Simulation summary

At the PET-OMat-S+D3(BJ) (machine-learned potential) level, an atomically thin sheet of rhombohedral YSbI$_{6}$ (space group R3, rhombohedral) (2 layers) shows a cleavage energy E$_{cl}$ of 0.21 J/m^2.
At the SevenNet-0 (machine-learned potential) level, the (0001) face of hcp cobalt (14.1 Å film) shows an E$_{surf}$ of 1.84 J/m^2. Experiment gives Co (β (HCP), P63/mmc) a mean surface energy of 2.1 J/m².
At the r²SCAN level, the (010) face of orthorhombic CsBaI$_{3}$ (space group Pnma, orthorhombic) (7.9 Å film) shows a calculated band gap E$_{g}$ of 4.01 eV.
According to PBE, trigonal HgZnSe$_{2}$ (space group P3m1, trigonal) has a unit-cell parameter a of 4.232 Å and a unit cell dimension c of 13.99 Å.
At the LDA level, an atomically thin sheet of rhombohedral Bi$_{2}$SSe$_{2}$ (space group R$\bar{3}$m, rhombohedral) (2 layers) shows a cleavage energy E$_{cl}$ of 0.27 J/m^2.
At the RPBE level, monoclinic SnGeSi$_{2}$O$_{8}$ (space group Pm, monoclinic) shows a conduction-band effective mass of 0.33 mₑ.
According to SevenNet-l3i5 (machine-learned potential), NbSiC2 (space group R3m) has a mean atomic volume of 12.4 Å³ per atom.
At the PBEsol level, the (0001) face of rhombohedral InGaO$_{3}$ (space group R$\bar{3}$, rhombohedral) (18.8 Å film) shows an electron affinity (EA) of 4.59 eV.
At the PBEsol level, the (110) face of orthorhombic CoPd$_{2}$Ni (space group Pmm2, orthorhombic) (4.3 Å film) shows a work function Φ of 5.14 eV.
According to SevenNet-l3i5 (machine-learned potential), tetragonal MnCoCuAl (space group P4mm, tetragonal) (remark: not the ground state) has a C$_{44}$ of 98.77 GPa, a ν$_{H}$ of 0.316, a v$_{L}$ (polycrystal) of 5.473 km/s, a S-wave velocity of the polycrystalline material of 2.838 km/s and a Debye temperature from elastic wave velocities of 410.6 K.
At the HSE06@PBE level, cubic cesium lead chloride shows a calculated band gap E$_{g}$ of 2.65 eV.
According to PBE, tetragonal Na$_{4}$MgTe$_{2}$Cl$_{2}$ (space group I4/mmm, tetragonal) has a formation enthalpy of -1.19 eV atom⁻¹.
According to HSE06, a Sb atom occupying a Pt lattice site (SbPt) in trigonal SnPtS$_{4}$ (space group P$\bar{3}$m1, trigonal) (1 in 4) (remark: doubtful) has a total spin magnetic moment of the cell of 0.993 μB.
At the PBEsol level, a neutral Se monovacancy (VSe) (site 1 of 3) in a sheet of Ge$_{2}$SSe$_{3}$ (36-atom cell) shows a vertical distance between the top and bottom atoms of 3.181 Å, an average nearest-neighbor outward relaxation at the defect site of 0.281 Å and a greatest distance moved by any host atom of 0.289 Å.
According to PBE+D3(BJ), a P atom occupying a S lattice site (PS) (site 3 of 4) in trigonal WSSe (space group P3m1, trigonal) (1 in 12) has a ΔE$_{sub}$ of 1.68 eV.
According to PBEsol, the (110) face of tetragonal MnFeNi$_{2}$ (space group P4/mmm, tetragonal) (7.4 Å film) has a total magnetic moment per atom of 1.99 μB per atom.
At the PBE level, a neutral Al-on-Ga antisite (site 2 of 2) in InGa2Al2Sb5 (space group Cm) (30-atom cell) shows an average nearest-neighbor outward relaxation at the defect site of 0.004 Å and a greatest distance moved by any host atom of 0.009 Å.
At the LDA level, a (001)-oriented slab of yttrium nitride (YN) (about 12 Å thick, with Sc for the outermost Y) shows an average nearest-neighbour interatomic distance of 2.224 Å, a vertical distance between the top and bottom atoms of 9.277 Å and a first-neighbor distance from a substitutional site to the film's host atoms of 2.135 Å.
At the PBEsol level, tetragonal Ga$_{3}$PAs$_{2}$ (space group I$\bar{4}$m2, tetragonal) shows a unit-cell parameter a of 3.953 Å, a unit cell dimension c of 16.72 Å, a crystallographic density D$_{x}$ of 4.957 g/cm³, an average nearest-neighbour interatomic distance of 2.409 Å and a shortest interatomic distance of 2.380 Å.
According to PBEsol, the (100) face of orthorhombic PdSeS (space group Pca2$_{1}$, orthorhombic) (11.4 Å film) has an average nearest-neighbour interatomic distance of 2.267 Å, a film thickness measured between the outermost atomic centers of 9.646 Å and a shortest interatomic distance of 2.209 Å.
According to MACE-MPA-0 (machine-learned potential), a neutral O vacancy (4-fold site) in Na3BiO4 (space group P2/c) (32-atom cell, from the pure elements) has a defect formation energy of 2.14 eV.
According to r²SCAN, α-germanium selenide has a calculated band gap E$_{g}$ of 0.87 eV. In the lab, it shows a band gap of 1.0 eV (single crystal, optical absorption).
According to PBEsol, the (010) surface of orthorhombic InS (space group Pnnm) (5.3 Å film) has an average nearest-neighbour interatomic distance of 2.636 Å, a film thickness measured between the outermost atomic centers of 2.849 Å and a shortest interatomic distance of 2.636 Å.
According to optB88-vdW, a Sn atom occupying an Al lattice site (SnAl) (next to 4 Pt) in orthorhombic Pt$_{3}$CuAl$_{8}$ (space group Cmmm, orthorhombic) (1 in 16) (remark: doubtful: it includes the strain energy of another functional's geometry) has a ΔE$_{sub}$ of 1.17 eV.
According to PBEsol, an Y atom occupying a Zr lattice site (YZr) in tetragonal HZO (HfZrO$_{4}$) (space group I$\bar{4}$m2, tetragonal) (20% Y) has a total spin magnetic moment of the cell of 0.990 μB and a largest atomic spin magnetic moment of 0.113 μB.
At the r²SCAN level, high quartz (silica) (remark: doubtful) shows a directional harmonic mean hole mass ⟨1/m$_{h}$*⟩⁻¹ of 2.768 mₑ.
At the r2SCAN+rVV10 level, monoclinic Ge$_{4}$STe$_{3}$ (space group Pm, monoclinic) shows a formation enthalpy of -0.07 eV atom⁻¹.
At the LDA level, the (10$\bar{1}$0) face of hexagonal Sc$_{2}$Al (space group P6$_{3}$/mmc, hexagonal) (16.8 Å film) shows a density of states within about 0.2 eV of the Fermi energy of 1.162 states/eV per atom.
At the Buckingham (force field) level, the (001) face of orthorhombic titanium dioxide (TiO$_{2}$) (space group Pnma, orthorhombic) (9.0 Å film) shows an E$_{surf}$ of 0.74 J/m^2. Experiment gives TiO2 (rutile, P42/mnm) a mean surface energy of 2.2 J/m² (calorimetry).
At the r2SCAN+D3(BJ) level, the (110) surface of LuAuSn (space group F-43m) (9.3 Å film) shows a density of states within about 0.2 eV of the Fermi energy of 0.351 states/eV per atom.
According to r2SCAN+D3(BJ), orthorhombic Cu$_{2}$TeS$_{2}$Se$_{2}$ (space group Fmm2, orthorhombic) has a calculated band gap E$_{g}$ of 0.00 eV.
At the rSCAN level, the (100) surface of ZrSiTe (space group P4/nmm) (9.2 Å film) shows a work function Φ of 4.53 eV.